Simulation summary

rev-vdW-DF2 gives the (010) surface plane of PtPdSi2 in P21/m, no. 11 (slab thickness = 7.1 Å) a density of states within about 0.2 eV of the Fermi energy of 0.365 states/eV per atom.

PBE+D3(BJ) predicts that a sheet of MoReS2Te2 in Cm (1 layer) has an average distance from each atom to its closest neighbor of 2.489 Å, a thickness between the outermost atoms of 3.942 Å, a lattice parameter a of 3.231 Å and a unit-cell parameter b of 5.679 Å.

PBE gives the (010) surface plane of ordered W0.5Mo0.5 in Cmmm, no. 65 (slab thickness = 11.2 Å) a work function φ of 4.60 eV.

PBE0@PBE predicts that the (110) surface plane of ordered Ga0.5Al0.5N in P4/mmm, no. 123 (slab thickness = 6.2 Å) has a theoretical electronic band gap of 2.31 eV.

PBE gives the (110) surface plane of zinc-blende InSb in F-43m, no. 216 (slab thickness = 14.1 Å) an ionization potential (IP) of 4.52 eV. In the lab, the (110) surface of InSb (F-43m) shows an ionisation energy of 4.77 eV (single crystal, (110) face, 300 K, p-type, 5e14 cm-3, photoelectric emission).

GFN1-xTB (tight binding) predicts that ordered AlAs0.25P0.75 in P-43m, no. 215 has an average volume per atom of 21.4 A^3/atom.

r2SCAN predicts that CsSbWO6 in Imma, no. 74 has an average volume per atom of 15.2 A^3/atom.

PBEsol gives the (110) surface plane of L10 FePt (slab thickness = 7.6 Å) (remark: doubtful: the k-mesh, or the interpolation on it, may be too coarse) a density of states within about 0.2 eV of the Fermi energy of 1.093 states/eV per atom and a degree of spin polarisation around EF of -52.90 %.

r2SCAN gives a neutral Nb monovacancy (next to 2 C and 4 N) in Nb5CN4 in I4/m, no. 87 (30-atom supercell, referenced to the pure elements) (remark: doubtful: it includes the strain energy of another functional's geometry) a defect formation enthalpy ΔHf of 0.44 eV.

PBE gives the (110) surface plane of L1₀-ordered AuAg (slab thickness = 12.3 Å) a γ_surf of 0.89 J/m^2.

PBE+D3(BJ) gives S-site As (site 1 of 4) in TaMo3S8 in P-6m2, no. 187 (site fraction 1/24) a density of states within about 0.4 eV of the Fermi energy of 0.209 states/eV per atom.

HSE06@PBE predicts that the (100) surface plane of LiBeAs in P4/nmm, no. 129 (slab thickness = 9.4 Å) has a theoretical minimum direct energy gap of 2.041 eV.

PBE+D3(BJ) predicts that a two-dimensional crystal of WSSe in P-3m1, no. 164 (number of layers: 2) has a cleavage energy of 0.62 J/m^2.

HSE06 gives epsilon-FeSi in P213 a theoretical minimum direct energy gap of 1.529 eV. Experiment gives it a smallest direct gap of 0.07 eV (cubic FeSi (B20), single crystal, 7 K, spectroscopic ellipsometry).

PBEsol gives the (110) surface plane of CsRbPtCl6 in F-43m, no. 216 (slab thickness = 3.7 Å) a theoretical electronic band gap of 2.20 eV.

rev-vdW-DF2 predicts that a two-dimensional crystal of 2H-NbS2 (number of layers: 4) has a work function φ of 6.30 eV.

LDA predicts that a two-dimensional crystal of WSeTe in P-3m1, no. 164 (number of layers: 3) has a theoretical electronic band gap of 0.61 eV.

r2SCAN predicts that a neutral Li antisite on the Ag site in Li2AgIn2 in R3m, no. 160 (supercell of 35 atoms) has an average nearest-neighbor outward relaxation at the defect site of 0.019 Å and a greatest distance moved by any host atom of 0.156 Å.

PBEsol predicts that a (10-10) film of AlCu (about 7 Å thick ({211} on the underlying cubic axes), with Ru for the outermost Cu) has a density of states within about 0.2 eV of the Fermi energy of 0.442 states/eV per atom.

r2SCAN predicts that WTiO4 in I-4m2, no. 119 (remark: doubtful: it includes the strain energy of another functional's geometry) has a ΔEf of -2.57 eV atom⁻¹.

PBE predicts that the (0001) surface plane of β-Si3N4 (slab thickness = 7.3 Å) (remark: doubtful: it includes the strain energy of another functional's geometry) has a γ_surf of 2.70 J/m^2. When Si3N4 (phase not stated) is measured, the mean surface energy is 1.8 J/m² (powder, clean, not oxidised).

LDA predicts that Cd-site Mn in rock-salt CdS in Fm-3m, no. 225 (site fraction 1/16) (remark: doubtful: the moment doesn't fit the electron count, so bands are partly filled on this k-mesh) has a total spin moment ms of the cell of 4.778 Bohr magnetons and a largest on-site spin moment of 4.001 Bohr magnetons.

r2SCAN gives a neutral Hf monovacancy in Hf3As2S3 in P-62m, no. 189 (24-atom supercell, referenced to the pure elements) a defect formation enthalpy ΔHf of 5.17 eV.

PBEsol predicts that a (10-10)-oriented slab of MgIn5 (approximately 10 Å in thickness, {11-20}-oriented in the parent hexagonal frame, cadmium in place of the outermost indium) (remark: doubtful) has a density of states within about 0.2 eV of the Fermi energy of 0.483 states/eV per atom.

PBEsol predicts that the (11-20) surface plane of MgGeN2 in R3m, no. 160 (slab thickness = 8.0 Å) has a γ_surf of 1.27 J/m^2.

PBE predicts that S-site Cl (site 3 of 5) in Mo3S5Se in Cm, no. 8 (doped with 20% chlorine) (remark: doubtful) has a total spin moment ms of the cell of 0.263 Bohr magnetons and a largest on-site spin moment of 0.155 Bohr magnetons.

PET-OMAD-S (machine-learned potential) gives the (010) surface plane of α-SnS in Pnma, no. 62 (slab thickness = 8.0 Å) a γ_surf of 0.40 J/m^2.

PBE gives a neutral Sr monovacancy in Sr2TiTaO6 in P4/mmm, no. 123 (supercell of 30 atoms) an average nearest-neighbor outward relaxation at the defect site of 0.063 Å and a greatest distance moved by any host atom of 0.119 Å.

PBEsol predicts that P substituting for O (site 4 of 4) in Re2MoO9 in Cmmm (1 in 18) has a lattice parameter a of 7.328 Å, a unit-cell parameter b of 12.84 Å, a unit-cell edge length c of 3.954 Å, an average distance from the dopant site to its 2 nearest neighbors of 2.141 Å and a ΔV/V (per-atom volumes) of 5.020 %.

PET-OMat-S (machine-learned potential) predicts that a neutral Ge vacancy in Co4GeSi3 in R3 (32-atom cell, from the pure elements) has a defect formation enthalpy ΔHf of 1.28 eV.

PBEsol predicts that HfIrSi2 in Pmn21 has a density of states within about 0.2 eV of the Fermi energy of 0.401 states/eV per atom.

MACE-MPA-0 (machine-learned potential) gives a neutral Y monovacancy in YIn2N3 in P-3m1, no. 164 (24-atom supercell, referenced to the pure elements) a defect formation enthalpy ΔHf of 6.38 eV.